{"formula": "monoclinic TiSiO4 (titanium orthosilicate)", "sg": "#5", "case": "under biaxial strain of +2% in the (001) plane", "xc": "CHGNet 0.3.0 (machine-learned potential)", "E_strained − E_unstrained [meV atom⁻¹]": 6.255, "mean in-plane stress (negative in compression) [GPa]": 2.518}
{"formula": "monoclinic InAl5P3As3", "sg": "#8", "xc": "DFT-PBE", "volume [Å3/atom]": 23.0}
{"formula": "BaSrHf2O6", "sg": "P4/mmm", "xc": "WC", "remark": "doubtful: it includes the strain energy of another functional's geometry", "enthalpy of formation [eV atom⁻¹]": -3.66}
{"formula": "monoclinic HfSiO4 (hafnium silicate)", "sg": "#7", "expt.": "HfSiO4 (I41/amd): formation enthalpy -2050 kJ/mol (powder, 298 K, drop solution calorimetry)", "xc": "SevenNet-l3i5 (machine-learned potential)", "enthalpy of formation [eV atom⁻¹]": -3.01}
{"formula": "trigonal WMoSe2Te2", "sg": "#156", "case": "under biaxial strain of +1.5% in the (0001) plane", "xc": "DFT-r2SCAN", "harmonic mean of the directional hole effective masses [m_0]": 0.859}
{"formula": "tetragonal Sr2AlTaO6 (strontium aluminum tantalate)", "sg": "#123", "xc": "MACE-MPA-0 (machine-learned potential)", "enthalpy of formation [eV atom⁻¹]": -3.17}
{"formula": "Tl3As5O9", "sg": "P31m", "xc": "SevenNet-l3i5 (machine-learned potential)", "volume [Å3/atom]": 22.6}
{"formula": "hexagonal HfTi3AlN3", "sg": "#187", "xc": "PET-OMat-S (machine-learned potential)", "G_Hill [GPa]": 128.2, "Hill-averaged Young's modulus [GPa]": 312.4, "c11 [GPa]": 346.1, "c12 [GPa]": 99.89, "c13 [GPa]": 105.9, "c33 [GPa]": 348.1}
{"formula": "monoclinic Sc3Al2N5", "sg": "#12", "case": "-0.75% uniaxial strain parallel to [100]", "xc": "DFT-PBEsol", "E_strained − E_unstrained [meV atom⁻¹]": 0.822, "uniaxial stress σ (positive in tension) [GPa]": -3.286}
{"formula": "trigonal GeSSe", "sg": "#156", "xc": "PBE+D3", "lowest Γ-point phonon frequency excluding acoustic modes (imaginary reported as negative) [cm-1]": 137.2}
{"formula": "trigonal In2GaAlO4", "sg": "#162", "xc": "MACE-MPA-0 (machine-learned potential)", "G_Hill [GPa]": 64.44, "Hill-averaged Young's modulus [GPa]": 165.7, "highest phonon frequency at q = 0 for the cell used in the calculation [cm-1]": 582.8, "energy relative to the P-3m1 ordering [meV atom⁻¹]": -2.215}
{"formula": "orthorhombic Ba2OBr2", "sg": "#65", "xc": "DFT-PBEsol", "computed minimum vertical band gap [eV]": 3.282}